Simulation summary

BSb [F-43m] / MS2 / directionally averaged hole effective mass (harmonic mean) 0.221 mₑ
3C-carborundum / SCAN / directionally averaged hole effective mass (harmonic mean) 0.475 mₑ; vs experiment: hole mass 0.45 m_e (3C)
BeTe [F-43m] / PBEsol / directionally averaged hole effective mass (harmonic mean) 0.276 mₑ / Voigt–Reuss–Hill shear modulus 41.51 GPa / Hill Young's modulus EH 101.5 GPa / C11 100.8 GPa / C12 40.90 GPa; vs experiment: BeTe (F-43m): C11 89 GPa (film, Raman frequencies of folded acoustic phonons)
chalcopyrite lithium gallium ditelluride, P = 0.5 GPa / optB88-vdW / directionally averaged hole effective mass (harmonic mean) 0.315 mₑ
Mg₄H₃F₅ [Imm2] / PBE / directionally averaged hole effective mass (harmonic mean) 1.592 mₑ / MgF₂–MgH₂ mixing energy (P42/mnm endmembers as reference) 18.38 meV atom⁻¹
Al₂PAs [P4̄m2], +2% biaxial strain parallel to (001), zero out-of-plane strain / r2SCAN / directionally averaged hole effective mass (harmonic mean) 0.301 mₑ / strain energy 9.716 meV atom⁻¹ / direction-averaged in-plane stress σip (positive for tension) 3.493 GPa
Rb₄Br₃Cl [Pm3̄m] / PBEsol / directionally averaged hole effective mass (harmonic mean) 1.366 mₑ / Voigt–Reuss–Hill shear modulus 7.24 GPa / Hill Young's modulus EH 18.62 GPa / highest zone-center phonon frequency of the computed cell 97.65 cm-1 / RbCl–RbBr mixing energy (Fm3̄m endmembers as reference) 5.968 meV atom⁻¹ / Poisson's ratio νH in the Hill approximation 0.286
Na4H3F [Pm-3m] / PBEsol / directionally averaged hole effective mass (harmonic mean) 1.407 mₑ / Voigt–Reuss–Hill shear modulus 22.53 GPa / Hill Young's modulus EH 53.90 GPa / highest zone-center phonon frequency of the computed cell 841.9 cm-1 / NaF–NaH mixing energy (Fm3̄m endmembers as reference) 6.944 meV atom⁻¹ / Poisson's ratio νH in the Hill approximation 0.196
PbCdSe2 [R-3m] / PW91 / directionally averaged hole effective mass (harmonic mean) 0.426 mₑ
zincblende boron monoarsenide, biaxially strained by +3% in the (001) plane / GFN1-xTB (tight binding) / directionally averaged hole effective mass (harmonic mean) 0.191 mₑ / strain energy 22.18 meV atom⁻¹ / direction-averaged in-plane stress σip (positive for tension) 8.630 GPa
zincblende beryllium monosulfide [F4̄3m] / PBEsol / directionally averaged hole effective mass (harmonic mean) 0.452 mₑ
SnSiO₄ [I4̄], -2.4% strain applied along the [001] axis / PBEsol (remark: doubtful) / directionally averaged hole effective mass (harmonic mean) 4.300 mₑ
scandium indium nitride ScInN₂ [P3m1] / PBEsol (remark: doubtful) / directionally averaged hole effective mass (harmonic mean) 0.590 mₑ
half-Heusler TiRhSb [F4̄3m] / PBEsol / directionally averaged hole effective mass (harmonic mean) 0.694 mₑ / Voigt–Reuss–Hill shear modulus 60.79 GPa / Hill Young's modulus EH 161.6 GPa / C11 230.3 GPa / C12 121.2 GPa
anatase (titanium(IV) oxide), P = 2.5 GPa / PBEsol / directionally averaged hole effective mass (harmonic mean) 1.383 mₑ / Voigt–Reuss–Hill shear modulus 58.03 GPa / Hill Young's modulus EH 158.6 GPa / C11 381.9 GPa / C12 159.6 GPa; vs experiment: TiO2 (anatase, I41/amd) at ambient pressure: hole mass 0.8 m_e (298 K); TiO2 (phase not stated) at ambient pressure: shear modulus 115 GPa; TiO2 (tetragonal) at ambient pressure: Young's modulus 287 GPa (polycrystal, 293 K)
cubic boron nitride, biaxially strained by +2% in the (111) plane / non-SCC DFTB (tight binding) / directionally averaged hole effective mass (harmonic mean) 0.631 mₑ / strain energy 10.69 meV atom⁻¹ / direction-averaged in-plane stress σip (positive for tension) 12.78 GPa
O3-sodium cobalt oxide [R3̄m] / PBE (remark: doubtful) / directionally averaged hole effective mass (harmonic mean) 4.381 mₑ
zinc-blende GaSb [F-43m] / MS2 / directionally averaged hole effective mass (harmonic mean) 0.062 mₑ; vs experiment: hole mass 0.39 m_e (sphalerite)
GeSiC₂ [R3m], +2.4% biaxial strain parallel to (0001), zero out-of-plane strain / SCAN / directionally averaged hole effective mass (harmonic mean) 0.351 mₑ / strain energy 19.55 meV atom⁻¹ / direction-averaged in-plane stress σip (positive for tension) 11.27 GPa
gallium aluminum phosphide GaAl₂P₃ [I4̄m2] / WC / directionally averaged hole effective mass (harmonic mean) 0.296 mₑ
Ca₆As₂PI₃ [C2/m] / LDA / directionally averaged hole effective mass (harmonic mean) 0.569 mₑ
ScAlN2 [R3m], +1.6% uniaxial strain along [1-100] / BLYP / directionally averaged hole effective mass (harmonic mean) 2.162 mₑ
Al₃PAs₂ [I4̄m2] / LDA / directionally averaged hole effective mass (harmonic mean) 0.267 mₑ / Voigt–Reuss–Hill shear modulus 43.26 GPa / Hill Young's modulus EH 110.0 GPa / C11 147.0 GPa / C12 33.70 GPa
rocksalt barium monotelluride, biaxially strained by -2% in the (110) plane / PBEsol / directionally averaged hole effective mass (harmonic mean) 0.353 mₑ / Voigt–Reuss–Hill shear modulus 18.54 GPa / Hill Young's modulus EH 47.42 GPa / strain energy 6.820 meV atom⁻¹ / direction-averaged in-plane stress σip (positive for tension) -1.298 GPa
zinc-blende InP [F-43m], -1.5% uniaxial strain along [001] / PBE / directionally averaged hole effective mass (harmonic mean) 0.123 mₑ; vs experiment: unstrained InP (F-43m): hole mass 0.64 m_e
Ruddlesden-Popper Ba2SnO4 [I4/mmm], +0.8% uniaxial strain along [001] / GLLB-SC / directionally averaged hole effective mass (harmonic mean) 1.765 mₑ
CuPt-type InGaP₂ / PBEsol / directionally averaged hole effective mass (harmonic mean) 0.160 mₑ / Voigt–Reuss–Hill shear modulus 39.98 GPa / Hill Young's modulus EH 101.5 GPa / C11 131.2 GPa / C12 45.13 GPa
Ga₂AlP₂Sb [Cm] / vdW-DF (remark: doubtful) / directionally averaged hole effective mass (harmonic mean) 0.144 mₑ
NaInO₂ (sodium indate) [R3̄m], -0.75% strain applied along the [0001] axis / PBE+D4 (remark: doubtful) / directionally averaged hole effective mass (harmonic mean) 1.527 mₑ
wurtzite aluminium nitride [P6₃mc], +2% strain applied along the [112̄0] axis / mBJ / directionally averaged hole effective mass (harmonic mean) 0.744 mₑ
hexagonal Na3P [P63/mmc] / PBE / directionally averaged hole effective mass (harmonic mean) 0.251 mₑ
Cu₂SiO₃ [Cmc2₁] / PBE (remark: doubtful) / directionally averaged hole effective mass (harmonic mean) 2.126 mₑ